Simulation summary

orthorhombic PtSi [Pnma] / DFT-r2SCAN / density of states within about 0.2 eV of the Fermi energy 0.217 states/eV per atom
ordered Cd₀.₂₅Zn₀.₇₅S [P3m1], In incorporated on the Cd sublattice, 1/4 substitution / r2SCAN+D3(BJ) (remark: doubtful: the moment doesn't fit the electron count, so bands are partly filled on this k-mesh) / net magnetic moment of the simulation cell (spin only) 0.889 Bohr magnetons / largest atomic spin magnetic moment 0.151 Bohr magnetons
ordered Hf₀.₅Zr₀.₅N [P4/mmm], (110)-oriented surface, 9.0 Å thick film / DFT-PBEsol / average nearest-neighbor distance 2.187 Å / film thickness measured between the outermost atomic centers 6.931 Å / shortest interatomic distance 2.102 Å
Ba₂ScTaO₆ [P4/mmm], Cl incorporated on the O sublattice (next to 1 Ta), 1/24 substitution / HSE06+D3(BJ)-ATM (remark: doubtful) / net magnetic moment of the simulation cell (spin only) 0.500 Bohr magnetons / largest atomic spin magnetic moment 0.106 Bohr magnetons
WGeSi [Cm], neutral W vacancy (next to 8 Ge and 2 Si), 36-atom cell / DFT-PBEsol / density of states within about 0.4 eV of the Fermi energy 0.193 states/eV per atom
ordered Si₀.₅Ge₀.₅ [P3̄m1] / PET-OMAD-S (machine-learned potential) / atomic volume 21.3 A^3/atom
CaC₂-II [C2/c] / PET-OMat-S (machine-learned potential) / atomic volume 16.2 A^3/atom [expt.: CaC2 (P-1): volume = 16.32 Å³/atom (diffraction)]
NbRu3O8 [Cmmm], neutral Ru vacancy (site 1 of 2), 24-atom cell, from the pure elements / PET-OMAD-S (machine-learned potential) / formation energy E_f 2.79 eV
NiSnO2Cl2 [Pmm2], neutral O vacancy (site 2 of 2), 24-atom cell / rev-vdW-DF2 / mean radial displacement of the defect's first coordination shell (positive outward) -0.005 Å / maximum change in position of a host atom 0.185 Å
low quartz (SiO₂), (0001)-oriented surface, 10.9 Å thick film / DFT-PBEsol / CBM depth below vacuum 4.62 eV [expt.: SiO2 (phase not stated): electron affinity = 0.9 eV]
Fe₂Ni [Cmme], (110)-oriented surface, 4.6 Å thick film / DFT (LDA) (remark: doubtful: it includes the strain energy of another functional's geometry) / γ_surf 3.26 J m-2
argutite (GeO₂), (100)-oriented surface, 13.3 Å thick film / DFT-r2SCAN / γ_surf 1.19 J m-2